Q: What does r²SCAN+rVV10 give for CsLi17VSb5S24 (P1, #1)?
A: The volume is 22.5 Å³/atom.

Q: What does r²SCAN+rVV10 give for CsRbHf4Zr4N10 (Pmc21)?
A: The volume is 13.6 Å³/atom.

Q: What does r²SCAN+rVV10 give for ZnBe3Se4 (I-42m, #121)?
A: The volume is 18.3 Å³/atom.

Q: What does HSE06 give for RbTlMgSnO4 (R3c, #161)?
A: The volume is 18.4 Å³/atom.

Q: What does r2SCAN give for Tm3Pd3Ga8 (Immm, #71)?
A: The volume is 17.6 Å³/atom.

Task: estimate the r2SCAN result for LaSc3HfGeN3 (Cmcm, #63).
Answer: volume 16.4 Å³/atom

Q: What does r²SCAN+rVV10 give for corundum-type Mg4Ta2O9?
A: The volume is 10.7 Å³/atom.
Measurements on it find a volume of 10.82 Å³/atom (diffraction).

Q: What does r2SCAN give for LiSc5Al2 (P4/mmm, #123)?
A: The volume is 21.1 Å³/atom.